Computed values

- NbNi intermetallic (No. 129): HSE06 calculated band-gap energy 0.00 eV
- Ti6In2N (P-3m1), on the lattice of Ti6Al2N: r2SCAN mean nearest-neighbour distance 2.237 angstrom, ⟨dNN⟩ (In site, 12-fold coordination) 2.890 angstrom
- potassium sodium magnesium hydride (KNa₂MgH₅) (No. 71): PET-OMat-S (machine-learned potential) Hill-averaged shear modulus GH 18.39 GPa, VRH-averaged elastic modulus E 44.44 GPa, Poisson's ratio (Hill) 0.209, polycrystalline longitudinal sound velocity 5.798 km/s, vt (polycrystal) 3.518 km/s, Debye characteristic temperature from elastic data 477.8 K
- Sr₆SnSiNF (No. 216): SG4 minimum optical phonon frequency ω_min at the Γ point (imaginary modes negative) -36.59 cm^-1
- lead cadmium tin sulfide (PbCdSnS₃) (No. 156): r2SCAN (remark: without LO-TO splitting) top zone-centre optical mode 249 cm^-1
- nickel tin oxide (NiSnO₂) (No. 194): r2SCAN (remark: not the ground state) formation energy per atom -0.98 eV/atom
- SrLa2HfO6 (R3): PBEsol stiffness matrix element C13 67.96 GPa, stiffness matrix element C33 117.4 GPa, stiffness matrix element C44 47.03 GPa, Poisson's ratio (Hill) 0.310, polycrystalline longitudinal sound velocity 5.072 km/s, vt (polycrystal) 2.660 km/s
- BeCu2Br4 (I-42m): LDA calculated band-gap energy 1.72 eV
- LaRu₂SiAs (No. 107): HSE06 calculated band-gap energy 0.00 eV
- Al2AsBi (C222): PET-OMat-S (machine-learned potential) minimum optical phonon frequency ω_min at the Γ point (imaginary modes negative) 51.94 cm^-1, direction-averaged lattice contribution to the thermal conductivity at 300 K 12.23 W/mK, orientation-averaged phonon thermal conductivity at 300 K for isotopically pure material 12.23 W/mK
- RuRh3 (Cmmm): TPSS volume per atom 13.8 Å3/atom
- La₂PdCu₃ intermetallic (No. 25): PET-OMat-S (machine-learned potential) compression modulus 71 GPa
- Au₂AgGa intermetallic (No. 139): WC formation energy per atom -0.11 eV/atom
- ZnLa₂ intermetallic (No. 123): MACE-MPA-0 (machine-learned potential) (remark: without LO-TO splitting) top zone-centre optical mode 111 cm^-1
- ThOHI (R-3m): HSE06+D3(BJ) stiffness matrix element C13 14.07 GPa, stiffness matrix element C33 64.71 GPa, stiffness matrix element C44 15.75 GPa, Poisson's ratio (Hill) 0.232
- B20 MnSi, +1.5% biaxial strain parallel to (001): optB86b-vdW total magnetic moment per atom 0.49 μ_B/atom; vs lab value: unstrained MnSi (cubic B20, P213): saturation moment per atom 0.2 μB (single crystal, SQUID magnetometry)
- zirconium titanium platinum silicide (ZrTi₂Pt₃Si₃) (No. 156): HSE06 calculated minimum direct band gap 2.216 eV
- yttrium scandium gallium nitride (YSc₃Ga₂N₆) (No. 10): HISS calculated band-gap energy 2.26 eV
- V₄Cu₂CN (No. 164): HSE06 calculated band-gap energy 0.00 eV
- cesium sodium chromium chloride (CsNaCrCl₆) (No. 149): HSE12s total magnetic moment per atom 0.22 μ_B/atom
- barium tungsten fluoride (BaWF₆) (No. 225): r2SCAN (remark: without LO-TO splitting) top zone-centre optical mode 633 cm^-1
- Al3Rh3NiPd2Zn3 (Imm2): optPBE-vdW density of states within about 0.4 eV of the Fermi energy 0.403 states/eV per atom
- Mg₅PdGa intermetallic (No. 123): PBEsol calculated band-gap energy 0.00 eV
- indium gallium aluminum arsenide (InGa₂AlAs₄) (No. 156): HSE06 calculated band-gap energy 1.04 eV
- In₃AlP₂As₂ (No. 35): HSE06 (remark: doubtful: it includes the strain energy of another functional's geometry) formation energy per atom -0.42 eV/atom
- ZnGePAs (I212121): M06-SX calculated band-gap energy 1.81 eV
- TiCd₂ intermetallic (No. 129): PET-MAD-S 1.6 (machine-learned potential) volume per atom 19.6 Å3/atom
- NbV₃Pt₆Zn₂ intermetallic (No. 107): r2SCAN volume per atom 14.4 Å3/atom
- titanium niobium nitride (TiNbN₂) (No. 25): r2SCAN λe-ph 0.514, conduction-electron mean free path at 300 K 3.474 nm
- orthorhombic CsPbBr₃, uniaxially strained by +1.6% along [001], zero transverse strain: HSE06 calculated band-gap energy 3.77 eV
- lanthanum cobalt iridium germanide (La₄CoIr₃Ge₄) (No. 121): PBEsol density of states within about 0.4 eV of the Fermi energy 0.682 states/eV per atom, spin polarisation near the Fermi level 9.98 %, Hill-averaged shear modulus GH 37.28 GPa, VRH-averaged elastic modulus E 95.97 GPa, largest normal-mode wavenumber at the simulation cell's Brillouin-zone center 235.3 cm^-1, largest atomic spin magnetic moment 0.589 μ_B
- NaMgLa₂ intermetallic (No. 25): PET-OMat-S (machine-learned potential) volume per atom 32.5 Å3/atom